Simulation summary

We ran GW (G₀W₀@PBEsol) on tetragonal hafnium zirconium titanium sulfide Hf2ZrTiS8 [P-42m] (at 10 GPa) and found that its calculated minimum direct band gap is 1.016 eV. We ran LDA on rock-salt caesium fluoride [Fm-3m] (at 1 GPa) and found that its cell volume per atom is 24.1 A^3/atom. In the lab, CsF (Fm-3m) at ambient pressure shows a volume of 27.11 Å³/atom (diffraction). We ran BLYP on tetragonal Pd-Fe compound PdFe [P4/mmm] (at the lattice parameters of NiFe) and found that its electronic density of states near the Fermi level (within about 0.2 eV) is 0.881 states/eV per atom, its spin polarization ratio near the Fermi energy is 20.67 % and its max. atomic spin moment m_s is 1.869 μB. Measurements on unstrained PdFe (CuAuI type, P4/mmm) find an ordered moment of 2.85 μB (for Fe). When monoclinic C7Ge3Si2 [Cm] is calculated with PET-MAD-S 1.6 (machine-learned potential), the lowest q = 0 optical phonon frequency ν_opt (minus sign if imaginary) is -45.24 cm-1. When perovskite SrTaNO2 [I4/mcm] (+1.2% biaxial strain in the (001) plane) is calculated with PET-MAD-S 1.6 (machine-learned potential), the E_strain is 3.918 meV/atom and the average in-plane stress (tensile positive) is 3.961 GPa. When rhombohedral caesium lead chloride [R3m] is calculated with GW (G₀W₀@PBE), the calculated minimum direct band gap is 3.339 eV. We ran HSE06@PBE on trigonal ordered Mg0.25Zn0.75O [P3m1] (biaxially strained by +1% in the (0001) plane) and found that its calculated electronic band gap is 2.87 eV. When Mg0.25Zn0.75O (alloy, wurtzite, P63mc) is measured, the band gap is 3.8 eV (film, 300 K, optical absorption). We ran PBEsol on monoclinic Ge2HfN8Si3 [Pm] and found that its calculated minimum direct band gap is 2.637 eV. When rhombohedral Sc-Nb-Co-Bi compound ScNbCo2Bi2 [R3m] is calculated with PET-OMat-S (machine-learned potential), the cell volume per atom is 19.4 A^3/atom. We ran PBE on monoclinic cadmium metastannate [C2/m] (biaxially strained by -2% in the (001) plane) and found that its E_strain is 5.524 meV/atom and its average in-plane stress (tensile positive) is -2.931 GPa. When orthorhombic Mg3S3SeZn [Pmm2] (biaxially strained by -3% in the (001) plane) is calculated with PBEsol, the cell volume per atom is 22.0 A^3/atom. We ran PBE on monoclinic GeMg2N4Sn [Pc] (uniaxial strain ε = -1% along [001]) and found that its CBM effective mass is 0.21 mₑ. When orthorhombic palladium monosilicide is calculated with PBEsol, the electronic density of states near the Fermi level (within about 0.4 eV) is 0.274 states/eV per atom. We ran PBEsol on TaCo3 [Pm-3m] (on the lattice of FeCo3) and found that its mean nearest-neighbour distance is 2.466 Å and its average distance from the Ta site to its 12 nearest neighbors is 2.466 Å. We ran optB88-vdW on Pb2HfNbO6 [P4/mmm] (+1.5% biaxial strain in the (001) plane) (remark: doubtful: the cell isn't fully relaxed) and found that its cell volume per atom is 14.2 A^3/atom. We ran LDA on tetragonal cobalt nickel silicide CoNiSi4 [P4/mmm] (at 3 GPa) (remark: without LO-TO splitting) and found that its highest optical phonon frequency at Γ is 453 cm-1. We ran PBEsol on orthorhombic NiSiTi [Pnma] (biaxially strained by -0.5% in the (010) plane) and found that its cell volume per atom is 12.7 A^3/atom. In experiments on unstrained NiSiTi (Pnma), the volume is 13.19 Å³/atom (diffraction). We ran PBE+D3(BJ) on InVSe4 [Pmn21] (-0.8% biaxial strain in the (001) plane) (remark: doubtful: the average over energy may be far from the value at the Fermi level itself, and can even change the other way) and found that its electronic density of states near the Fermi level (within about 0.4 eV) is 0.550 states/eV per atom. When CuBi [P63/mmc] is calculated with PBEsol (remark: without LO-TO splitting), the highest optical phonon frequency at Γ is 202 cm-1. When tetragonal perovskite lead(II) titanate (uniaxial strain ε = +3% along [110]) is calculated with GW (G₀W₀@PBE), the calculated minimum direct band gap is 4.280 eV. When hexagonal copper(II) sulphide (uniaxial strain ε = +3.6% along [0001]) is calculated with PBE, the electronic density of states near the Fermi level (within about 0.4 eV) is 0.316 states/eV per atom, the E_strain is 9.307 meV/atom and the uniaxial stress σ (positive in tension) is 4.761 GPa. We ran PET-OMAD-S (machine-learned potential) on monoclinic CMoNTa [Cm] and found that its cell volume per atom is 10.4 A^3/atom. We ran MACE-MPA-0+D3(BJ) (machine-learned potential) on hexagonal ordered GaSe0.5S0.5 [P-6m2] (ordering with P-6m2 symmetry, 0% of pairs unlike) and found that its relative energy vs. the P-6m2 ordering with 33% heteroatomic pairs is -3.146 meV/atom. We ran r²SCAN+rVV10 on Ni4SiGe3 [Pm] (+2.4% shear strain between [001] and [010]) and found that its electronic density of states near the Fermi level (within about 0.2 eV) is 0.272 states/eV per atom. When Zn3In2Te6 [P3m1] is calculated with PBEsol+D4 (remark: without LO-TO splitting), the highest optical phonon frequency at Γ is 211 cm-1. We ran r²SCAN on orthorhombic Sc-Zr-Nb-Ag compound Sc2ZrNbAg4 [Pmm2] and found that its electronic density of states near the Fermi level (within about 0.2 eV) is 0.962 states/eV per atom. We ran PBEsol on rosiaite-type calcium metaantimonate (uniaxial strain ε = +0.75% along [1-100]) and found that its mean strain normal to the load axis is -0.266 %. We ran PET-MAD-S 1.6 (machine-learned potential) on Sc2O3 [P-3m1] (+2.4% uniaxial strain along [11-20]) and found that its cell volume per atom is 11.1 A^3/atom. In the lab, unstrained Sc2O3 (Ia-3) shows a volume of 11.89 Å³/atom (296 K, diffraction). When tetragonal Br2ClCsPb [P4/mmm] (under uniaxial strain of -4.5% in the [100] direction, other dimensions fixed) is calculated with r²SCAN, the calculated minimum direct band gap is 1.711 eV. In experiments on unstrained Br2ClCsPb (alloy, Pnma), the band gap is 2.59 eV. We ran r²SCAN on NiAs-type molybdenum mononitride [P63/mmc] and found that its electronic density of states near the Fermi level (within about 0.2 eV) is 0.441 states/eV per atom and its average v_F is 7.453 10⁵ m/s. We ran PBEsol on tetragonal strontium hafnium zirconium oxide Sr2HfZrO6 [P4/m] and found that its volumetric mass density is 6.588 g/cc, its mean nearest-neighbour distance is 2.176 Å, its lattice constant a is 5.731 Å, its c is 4.151 Å and its average distance from the Zr site to its 6 nearest neighbors is 2.082 Å. When NiSe [P4/nmm] is calculated with r²SCAN+rVV10, the volumetric mass density is 6.490 g/cc, the mean nearest-neighbour distance is 2.332 Å, the lattice constant a is 3.642 Å, the c is 5.310 Å and the average distance from the Ni site to its 8 nearest neighbors is 2.454 Å. In the lab, NiSe (phase not stated) shows a density of 7.2 g/cm³ (300 K).